Computed values

Formula & Space group & Case & Theory & Remark & Result & experimental value \\
\hline
ordered TlCl$_{0.5}$I$_{0.5}$ & Amm2, orthorhombic & -1.5% uniaxial strain along [100] & PBEsol & - & directional harmonic mean hole mass ⟨1/m$_{h}$*⟩⁻¹ 0.333 m_0; strain energy 0.290 meV atom⁻¹; uniaxial tensile stress (negative in compression) -0.181 GPa & - \\
LiAg$_{3}$Cl$_{4}$ & C2/m, monoclinic & +3% biaxial strain in the (001) plane, other dimensions held & PBE & doubtful & directional harmonic mean hole mass ⟨1/m$_{h}$*⟩⁻¹ 1.119 m_0 & - \\
MgScGaO$_{4}$ & R3m, rhombohedral & -0.5% uniaxial strain along [0001] & MACE-MPA-0+D3(BJ) (machine-learned potential) & - & strain energy 0.153 meV atom⁻¹; uniaxial tensile stress (negative in compression) -0.875 GPa & - \\
Ni5Pd3 & I4/mmm & - & PET-OMat-S (machine-learned potential) & - & E$_{f}$ 0.0 eV atom⁻¹ & - \\
Ge$_{2}$InSbTe$_{5}$ & P3m1, trigonal & -1.5% uniaxial strain along [1-100] & rVV10 & - & mean transverse strain ε$_{trans}$ 0.552 % & - \\
Li$_{2}$CdZnF$_{6}$ & R3, rhombohedral & +0.8% uniaxial strain along [11-20] & PBEsol & - & strain energy 0.089 meV atom⁻¹; uniaxial tensile stress (negative in compression) 0.620 GPa & - \\
c-zirconia & - & - & optB88-vdW & - & cell volume per atom 11 A^3/atom & volume = 11.34 Å³/atom (diffraction) \\
In$_{4}$GaP$_{2}$As$_{3}$ & R3m, rhombohedral & +1% biaxial strain in the (11-20) plane, other dimensions held & PBEsol & - & calculated electronic band gap 0.0 eV & - \\
Bi3SbSeTe5 & Pm & -1.6% uniaxial strain along [100] & PBE+D3(BJ) & doubtful: the gap is so narrow that the bands may be inverted & directional harmonic mean hole mass ⟨1/m$_{h}$*⟩⁻¹ 0.089 m_0 & - \\
MoTi$_{4}$V$_{2}$N$_{7}$ & R3m, rhombohedral & - & SevenNet-l3i5 (machine-learned potential) & - & minimum optical phonon frequency ω$_{min}$ at the Γ point (imaginary modes negative) -45.10 cm-1 & - \\
In$_{7}$GaAs$_{6}$Sb$_{2}$ & Pm, monoclinic & +1.6% biaxial strain in the (100) plane, other dimensions held & PBEsol & - & strain energy 5.482 meV atom⁻¹; mean in-plane stress σ$_{∥}$ (positive = tensile) 1.857 GPa & - \\
Ca$_{2}$ZnN$_{2}$ & I4/mmm, tetragonal & - & PBE & - & length of lattice vector a 3.595 angstrom; cell parameter along the c axis 12.59 angstrom; volumetric mass density 3.543 g/cc; average distance from each atom to its closest neighbor 2.062 angstrom; minimum first-shell coordination distance d$_{min}$ of Ca 2.397 angstrom; longest Ca bond length in the first coordination shell 2.552 angstrom & a = 3.583, c = 12.658 Å \\